Simulation summary

Task: estimate the revPBE result for MgScPtSi (P63mc) (-1.5% uniaxial strain along [1-100]).
Answer: calculated band gap 0.00 eV

Task: estimate the MEAM (force field) result for Ni3Pd (No. 59).
Answer: volume 12.1 Å³/atom

Task: estimate the DFT (PBE) result for MgReAs2 (No. 160).
Answer: density 6.167 g/cm³, mean distance to the nearest neighbour 2.440 Å, lattice constant a 4.139 Å, lattice constant c 19.62 Å and mean distance from the Re site to its 4 nearest neighbours 2.402 Å

Q: What does DFT (r2SCAN) give for BiInGa2O6 (No. 148) (R-3 order with 100% unlike pairs) (remark: doubtful: it includes the strain energy of another functional's geometry)?
A: The energy of formation is -1.75 eV/atom.

Q: What does modified Tersoff (force field) give for 2H-Si (-1% uniaxial strain along [1-100])?
A: The volume is 19.9 Å³/atom.
Experiment gives unstrained Si (Fd-3m) a volume of 20.02 Å³/atom (298 K, diffraction).

Q: What does DFT (LDA) give for ScInN2 (R-3m)?
A: The elastic constant C13 is 112.1 GPa, the elastic constant C33 is 376.1 GPa and the elastic constant C44 is 90.06 GPa.

Q: What does DFT (PBE) give for GaAs (-2% biaxial strain in the (110) plane) (remark: doubtful: it includes the strain energy of another functional's geometry)?
A: The energy relative to the unstrained cell is 21.03 meV/atom.

Task: estimate the DFT (PBE) result for CsNaPb2Cl6 (P4/mmm).
Answer: mean electron mass 0.28 m_e

Task: estimate the hybrid DFT (HSE06) result for La2MnAlO6 (No. 123) (remark: doubtful).
Answer: net moment 0.40 μB/atom

Task: estimate the MACE-MPA-0 (machine-learned potential) result for Cu2PbSnS5 (No. 156) (remark: doubtful: it includes the strain energy of another functional's geometry).
Answer: energy of formation -0.16 eV/atom

Q: What does DFT (r2SCAN) give for AlSb (+3% biaxial strain in the (001) plane)?
A: The volume is 30.4 Å³/atom.
In the lab, unstrained AlSb (F-43m) shows a volume of 28.86 Å³/atom (diffraction).

Q: What does vdW-DF-cx give for K3LaI6 (No. 225) (on the lattice of K3LaBr6)?
A: The mean electron mass is 0.64 m_e.

Q: What does DFT (PBE) give for CoCuAl2 (No. 67) (+3% biaxial strain in the (001) plane)?
A: The volume is 13.1 Å³/atom.

Q: What does DFT (PBEsol) give for CdHg2Zn3Se6 (No. 8)?
A: The energy of formation is -0.47 eV/atom.

Task: estimate the DFT (PBEsol) result for HfCrSb2 (No. 164) (+2% biaxial strain in the (0001) plane).
Answer: lattice constant a 4.073 Å, lattice constant c 6.095 Å, density 8.988 g/cm³, mean distance to the nearest neighbour 2.756 Å, shortest distance from Hf to its first shell of neighbours 2.908 Å and longest distance from Hf to its first shell of neighbours 3.047 Å

Task: estimate the DFT (LDA) result for ordered NbWS3.5Se0.5 (No. 6) (-2.4% uniaxial strain along [100]) (remark: doubtful).
Answer: density of states within about 0.4 eV of the Fermi level 0.453 states/eV per atom

Task: estimate the revPBE result for SiC (No. 156) (remark: doubtful: it includes the strain energy of another functional's geometry).
Answer: energy of formation 0.50 eV/atom
Experimentally, SiC (phase not stated) has a formation enthalpy of -65.3 kJ/mol (298 K).

Task: estimate the DFT (PBEsol) result for CuBiTe2 (Pnma).
Answer: volume 29.1 Å³/atom

Task: estimate the MACE-MPA-0+D3(BJ) (machine-learned potential) result for WMo2S6 (No. 8) (+1.5% uniaxial strain along [010]).
Answer: energy relative to the unstrained cell 3.300 meV/atom and uniaxial stress, positive in tension 3.948 GPa

Task: estimate the DFT (PBEsol) result for ZrTaCu2 (P4mm).
Answer: volume 15.7 Å³/atom

Task: estimate the DFT (PBEsol) result for ZrScInC (No. 187).
Answer: volume 17.9 Å³/atom

Task: estimate the DFT (PBEsol) result for MgZn2O3 (P3m1) (at 4 GPa) (remark: doubtful).
Answer: mean electronic relative permittivity 4.278 and long-wavelength refractive index (mean over directions) 2.068

Task: estimate the RPBE result for Pt2Cu (I4/mmm) (on the lattice of Co2Cu).
Answer: density of states within about 0.2 eV of the Fermi level 0.910 states/eV per atom and mean Fermi velocity 4.537 10⁵ m/s

Task: estimate the MS2 result for CoAl (No. 194).
Answer: net moment 0.37 μB/atom

Q: What does DFT (PBE) give for ZrGeH3 (Cmcm)?
A: The density is 5.342 g/cm³, the mean distance to the nearest neighbour is 1.899 Å, the lattice constant a is 3.605 Å, the lattice constant b is 10.38 Å, the lattice constant c is 5.544 Å and the mean distance from the Ge site to its 2 nearest neighbours is 1.825 Å.

Task: estimate the SevenNet-0 (machine-learned potential) result for KEuHfNbO6 (No. 129).
Answer: volume 13.8 Å³/atom

Task: estimate the SevenNet-0 (machine-learned potential) result for Se (No. 12) (at 4.5 GPa).
Answer: volume 21.9 Å³/atom
Experiment gives Se (P21/c) at ambient pressure a volume of 28.47 Å³/atom (173 K, diffraction).

Task: estimate the SevenNet-0 (machine-learned potential) result for a nanosheet of GeSSe.
Answer: lowest optical phonon at the zone centre (negative if imaginary) 98.36 cm⁻¹

Q: What does DFT (PBEsol) give for Li2HSCl (No. 74)?
A: The volume is 18.5 Å³/atom.

Task: estimate the PBEsol+D3(BJ)+U result for ZnCdTe2 (P-4m2) (+3.6% biaxial strain in the (001) plane).
Answer: energy relative to the unstrained cell 11.15 meV/atom and mean in-plane stress, positive in tension 1.612 GPa

Task: estimate the Stillinger-Weber (force field) result for zinc-blende ZnS (No. 216) (+1% biaxial strain in the (111) plane) (remark: without LO-TO splitting).
Answer: top optical phonon 470 cm-1
As measured, unstrained ZnS (F-43m) has a highest zone-centre phonon of 277.5 cm⁻¹ (16 K, Raman scattering).

Q: What does DFT (LDA) give for TaTi3O8 (C222) (remark: doubtful: it includes the strain energy of another functional's geometry)?
A: The energy of formation is -3.36 eV/atom.